Computed values

At the r²SCAN level, MgZn4S4Se (R3m) shows an a-axis lattice constant of 3.885 angstrom, a c-axis lattice parameter of 47.74 angstrom, a ρ_calc of 3.936 g/cm³, a nearest-neighbor distance averaged over all atoms of 2.357 angstrom, a shortest Zn–neighbor distance in the first coordination shell of 2.332 angstrom and a longest Zn bond length in the first coordination shell of 2.448 angstrom.
According to GGA-PBEsol, MnSb₂ (manganese diantimonide) (Pnnm) has an a-axis lattice constant of 5.875 angstrom, a cell parameter along the b axis of 6.553 angstrom, a c-axis lattice parameter of 3.127 angstrom, a ρ_calc of 8.233 g/cm³ and a nearest-neighbor distance averaged over all atoms of 2.568 angstrom. As measured, MnSb2 (Pnnm) has a = 6.016, b = 6.882, c = 3.323 Å (300 K, neutron powder diffraction, on the paper's own axes).
According to GGA-PBEsol, BaAg2F8 (I422) has an a-axis lattice constant of 5.724 angstrom, a ρ_calc of 4.306 g/cm³ and a nearest-neighbor distance averaged over all atoms of 1.985 angstrom.
At the HSE06+D3 level, W₂S₃Te (Pm) shows an a-axis lattice constant of 5.556 angstrom, a cell parameter along the b axis of 3.230 angstrom, a c-axis lattice parameter of 6.876 angstrom, a ρ_calc of 8.245 g/cm³, a nearest-neighbor distance averaged over all atoms of 2.440 angstrom and an average distance between Te and its 3 nearest neighbours of 2.694 angstrom.
According to GGA-PBEsol, CdCN2 (R-3m) (+0.75% uniaxial strain along [1-100]) has an a-axis lattice constant of 3.553 angstrom, a c-axis lattice parameter of 14.51 angstrom, a ρ_calc of 4.812 g/cm³, a nearest-neighbor distance averaged over all atoms of 1.517 angstrom, a shortest N–neighbor distance in the first coordination shell of 1.236 angstrom and a longest N bond length in the first coordination shell of 1.236 angstrom. When unstrained CdCN2 (R-3m) is measured, a = 3.532, c = 14.555 Å (diffraction).
According to r²SCAN, chalcopyrite CuGaSe2 (I-42d) (at 1 GPa) has an a-axis lattice constant of 5.582 angstrom, a c-axis lattice parameter of 11.05 angstrom, a ρ_calc of 5.618 g/cm³, a nearest-neighbor distance averaged over all atoms of 2.402 angstrom, a shortest Ga–neighbor distance in the first coordination shell of 2.422 angstrom and a longest Ga bond length in the first coordination shell of 2.422 angstrom. Experimentally, CuGaSe2 (chalcopyrite, I-42d) at ambient pressure has a = 5.618, c = 11.01 Å (298 K) and a density of 5.56 g/cm³.
According to r²SCAN, NbTa₅ (Cmmm) has an a-axis lattice constant of 3.301 angstrom, a cell parameter along the b axis of 14.04 angstrom, a c-axis lattice parameter of 4.674 angstrom, a ρ_calc of 15.30 g/cm³, a nearest-neighbor distance averaged over all atoms of 2.856 angstrom and an average distance between Ta and its 8 nearest neighbours of 2.863 angstrom.
At the r²SCAN level, CrB (Cmcm) shows an a-axis lattice constant of 2.906 angstrom, a cell parameter along the b axis of 7.800 angstrom, a c-axis lattice parameter of 2.903 angstrom, a ρ_calc of 6.338 g/cm³ and a nearest-neighbor distance averaged over all atoms of 1.959 angstrom. Measurements on CrB (Cmcm) find a = 2.969, b = 7.858, c = 2.932 Å (diffraction, on the paper's own axes) and a density of 6 g/cm³.
At the r2SCAN+D3(BJ) level, GaBNAs (P-6m2) (-0.5% biaxial strain in the (0001) plane) shows an a-axis lattice constant of 3.259 angstrom, a c-axis lattice parameter of 6.915 angstrom, a ρ_calc of 4.423 g/cm³, a nearest-neighbor distance averaged over all atoms of 1.882 angstrom, a shortest B–neighbor distance in the first coordination shell of 1.882 angstrom and a longest B bond length in the first coordination shell of 1.882 angstrom.
According to r2SCAN+D3(BJ), SnPtS₂Se₂ (P3̄m1) ((0001) plane strained biaxially by -2%) has an a-axis lattice constant of 3.613 angstrom, a c-axis lattice parameter of 11.77 angstrom, a ρ_calc of 6.686 g/cm³, a nearest-neighbor distance averaged over all atoms of 2.524 angstrom, a shortest Pt–neighbor distance in the first coordination shell of 2.491 angstrom and a longest Pt bond length in the first coordination shell of 2.491 angstrom.
At the r²SCAN level, geikielite (magnesium titanate) (R3̄) (-3% strain applied along the [0001] axis) shows an a-axis lattice constant of 5.085 angstrom, a c-axis lattice parameter of 13.45 angstrom, a ρ_calc of 3.975 g/cm³, a nearest-neighbor distance averaged over all atoms of 1.904 angstrom, a shortest Mg–neighbor distance in the first coordination shell of 2.030 angstrom and a longest Mg bond length in the first coordination shell of 2.131 angstrom. Experiment gives unstrained MgTiO3 (hexagonal, R-3) a density of 3.85 g/cm³ (298 K). Experiment gives unstrained MgTiO3 (ilmenite, R-3) a = 5.054, c = 13.898 Å (ceramic, hexagonal setting, X-ray diffraction).
At the r²SCAN level, GeSi3 (P-4m2) shows an a-axis lattice constant of 3.884 angstrom, a c-axis lattice parameter of 10.97 angstrom, a ρ_calc of 3.148 g/cm³, a nearest-neighbor distance averaged over all atoms of 2.372 angstrom, a shortest Si–neighbor distance in the first coordination shell of 2.361 angstrom and a longest Si bond length in the first coordination shell of 2.394 angstrom.